Computed values

crystal & symmetry & system & functional & remark & result & measured \\
\hline
Cu$_{2}$CdZrTe$_{4}$ & No. 39 & - & r2SCAN+SOC & - & atomic volume 30.3 Å³ per atom & - \\
LaSeH & No. 187 & - & DFT-r2SCAN & - & hole effective mass m$_{h}$* harmonically averaged over directions 0.431 m0; median optical transition energy E$_{med}$ 5.577 eV & - \\
MnAgCuAl & No. 216 & biaxially strained by -2% in the (001) plane & DFT-PBEsol & - & D(E) averaged from about 0.2 eV below to about 0.2 eV above E$_{F}$ 0.341 states/eV per atom; average v$_{F}$ 7.611 10⁵ m/s; spin polarization near the Fermi level -7.64 %; max. atomic spin moment m$_{s}$ 3.523 μ_B; E$_{MAE}$ (easy axis > 0) -0.002 meV/atom; MAE per unit volume (positive for easy-axis anisotropy) -0.025 MJ/m³ & - \\
BeHgSn$_{2}$As$_{4}$ & No. 82 & - & PET-MAD-S 1.6 (machine-learned potential) & - & elastic stiffness coefficient c$_{44}$ 42.30 GPa; Poisson's ratio (Hill) 0.276; polycrystalline longitudinal sound velocity 4.074 km s⁻¹; polycrystalline shear wave velocity 2.264 km s⁻¹; Debye temperature from elastic constants 256.1 K & - \\
K$_{5}$AgO$_{2}$Se & No. 123 & - & PBEsol+D3 & - & m$_{e}$* 0.47 m0 & - \\
ST12 carbon & - & - & DFT-PBEsol & - & atomic volume 5.5 Å³ per atom & C (Fd-3m): volume = 5.67 Å³/atom (293 K, diffraction) \\
C10H8Cl2F2N2Pt & P-1 & at 0.5 GPa & HSE06+D3(BJ) & - & calculated energy gap 3.67 eV & - \\
monoclinic Ce4IrSeS2 & P2/m & - & MACE-MPA-0 (machine-learned potential) & without LO-TO splitting & top zone-centre optical mode 232 cm^-1 & - \\